Computed values

Compound & Symmetry & Case & Method & Remark & Result & expt. \\
\hline
Ba₃Ge₂Si₂ & Immm, #71 & at 1.5 gigapascals & PET-OMat-S (machine-learned potential) & - & V/N 29 Å³ per atom & - \\
PtCu₆In & P6̄m2, #187 & - & r²SCAN & - & V/N 13 Å³ per atom & - \\
AlB3As4 & R3m & - & OFR2 & - & theoretical Eg^dir 0.891 eV & - \\
Ti₃ZrIn₂C₂ & P3̄m1, #164 & - & PET-OMAD-S (machine-learned potential) & - & C44 76.66 GPa; VRH Poisson's ratio 0.222; vL (polycrystal) 5.952 km s⁻¹; polycrystalline shear wave velocity 3.558 km s⁻¹; elastic Debye temperature θD 470.7 K & - \\
RbAgHgSe₂ & I4̄m2, #119 & - & PBEsol & - & E_f -0.5 eV per atom & - \\
In₂BiSb & P2₁/m, #11 & under biaxial strain of +1.5% in the (100) plane & PBEsol & doubtful & elastic strain energy 2.006 meV per atom & - \\
Pt₃Fe₄ & R3, #146 & - & PBEsol & - & polycrystalline shear wave velocity 2.269 km s⁻¹; elastic Debye temperature θD 321.1 K & - \\
rhombohedral AgBiSe₂ & - & at 6 gigapascals & PBEsol & - & reflectance R at λ = 589 nm 68.23 %; index of refraction at 589 nm 6.165; imaginary refractive index (589 nm) 5.127; index of refraction at 193 nm 1.128; imaginary refractive index (193 nm) 1.552 & - \\
TlTaF₈ & Amm2, #38 & - & LDA & doubtful: it relaxed to a cell whose proportions differ from the given one's by over 8% & V/N 12 Å³ per atom & - \\
Cs₅AuAs₂ & R3̄m, #166 & - & PBEsol & - & calculated density 5.466 g/cm^3; average nearest-neighbor distance ⟨dNN⟩ 3.225 angstrom; unit-cell parameter a 6.148 angstrom; lattice constant c 28.16 angstrom; average distance from the Cs site to its first coordination shell 3.899 angstrom & - \\
Ba3HfMn2O9 & P-3m1 & +1.5% shear strain between [0001] and [11-20] & TASK & - & highest spin magnetic moment among all atomic sites 3.083 Bohr magnetons & - \\
SiGe5 & P21/m & - & MACE-MPA-0 (machine-learned potential) & - & E_f 0.0 eV per atom & - \\
Ge₃Cl₂Br₄ & P3̄m1, #164 & under biaxial strain of +1.2% in the (0001) plane & rev-vdW-DF2 & doubtful & hole effective mass (harmonic mean over directions) 1.168 m0 & - \\
C18H10F6 & P-1 & at 6 GPa & rVV10 & - & V/N 8 Å³ per atom & C18H10F6 (P-1) at ambient pressure: volume = 10.45 Å³/atom (183 K, diffraction) \\
Mg₂Cd₃InCu₂ & C222, #21 & - & vdW-DF-C09 & - & V/N 18 Å³ per atom & - \\
Fe2GaSi & P4/mmm & - & r²SCAN & - & V/N 11 Å³ per atom & - \\